Calculated properties

Crystal	Symmetry	System	Theory	Remark	Result	experiment
NiCsH	Cmcm	-	r2SCAN	-	electronic DOS in a window of about ±0.2 eV centered on the Fermi energy 0.317 states/eV per atom	-
Cu3Rh	Immm	-	SevenNet-0 (machine-learned potential)	-	Γ-point frequency of the computational cell's topmost phonon branch 251.9 cm^-1	-
SiC	P4₂/mnm	-	PBEsol	-	mean atomic volume 10.8 Å^3/atom	SiC (R3m): volume = 10.33 Å³/atom (diffraction)
Al₂MgO₄ spinel	Fd-3m	-	HSE06+BSE	-	real part of the complex refractive index at 589 nm with excitonic effects 1.758	refractive index = 1.72 (cubic spinel, ceramic)
TiLi₂MgSe₄	I-4	-	PBEsol	-	Debye temperature from elastic constants 194.8 K	-
MoNb₃	C2/m	-	HSE06	-	calculated VBM–CBM gap 0.00 eV	-
BaSiP2O8	C2/m	-	GW (G₀W₀@HSE06)	-	calculated direct gap E_g,dir 8.726 eV	-
Al₅PtTi	P4/mmm	-	LDA	doubtful: it includes the strain energy of another functional's geometry	formation energy per atom -0.54 eV per atom	-
AlBN₂	Pmn2₁	under an applied pressure of 8 GPa	r2SCAN	-	lattice parameter a 2.799 angstrom; lattice parameter b 4.989 angstrom; cell parameter along the c axis 4.460 angstrom; density 3.508 g/cc; mean nearest-neighbour (NN) spacing 1.623 angstrom; shortest N–X distance (X in the first shell) 1.537 angstrom	-
TaTi₃N	Pm-3m	-	N12	-	lowest optical phonon frequency at Γ (imaginary shown as negative) 166.6 cm^-1	-
CdKCl₂Br	P4/mmm	-	LDA	-	K_0 37 GPa	-
Sr₄BaN₂Te₂	C2/m	-	PBEsol	doubtful	relative permittivity ε_r (electronic contribution, averaged over directions) 6.944; static refractive index n(0) averaged over directions 2.635	-
Fe₄Mo	I4/m	-	MACE-MPA-0 (machine-learned potential)	-	elastic stiffness coefficient c44 109.0 GPa; Hill-averaged Poisson ratio 0.333; polycrystalline longitudinal elastic wave velocity v_l 5.886 km s⁻¹; aggregate shear-wave velocity V_S 2.945 km s⁻¹; Debye temperature from elastic constants 424.0 K	-
ZnAgZr₄	P4/mmm	-	MACE-MPA-0 (machine-learned potential)	-	K_0 100 GPa	-
CoRhLaCa	Amm2	-	PBEsol+SOC	-	net spin moment 0.17 μB per atom	-
SnCdO₃	R3c	-	PBEsol	-	formation energy per atom -1.48 eV per atom	-
PbSn₃Cl₈	Cm	-	PBEsol	-	static k value 30.9	-
SnBi4S7	P-3m1	+2.4% uniaxial strain along [11-20]	HSE06	-	calculated direct gap E_g,dir 1.114 eV	-
Al₄W₂Nb₅Ti	I4mm	-	r2SCAN	-	lowest optical phonon frequency at Γ (imaginary shown as negative) 44.60 cm^-1	-
Al₄Li₄Si₃Ge	P-43m	-	PBEsol	-	mean atomic volume 17.2 Å^3/atom	-
GaVO₂	R-3m	-	r2SCAN	doubtful: the cells may be in different spin or electronic states, so their differences needn't come from the stated change	electronic DOS in a window of about ±0.2 eV centered on the Fermi energy 0.657 states/eV per atom; ⟨v_F⟩ 2.888 10⁵ m/s	-
Cu₄CdMgO₆	Pmm2	-	HSE06	-	aggregate shear-wave velocity V_S 2.783 km s⁻¹; Debye temperature from elastic constants 416.2 K	-
Ag2ZnGeTe4	I-4	+3.6% shear strain between [100] and [001]	PBEsol	-	strain energy E_s 2.795 meV/atom; shearing stress (τ) 0.843 GPa	-
CuSrBaAs₂	Cmc2₁	under +4.5% shear between [001] and [010]	BEEF-vdW	doubtful: it relaxed to a cell whose proportions differ from the given one's by over 8%	electronic DOS in a window of about ±0.2 eV centered on the Fermi energy 0.665 states/eV per atom; strain energy E_s 3.078 meV/atom; shearing stress (τ) 0.721 GPa	-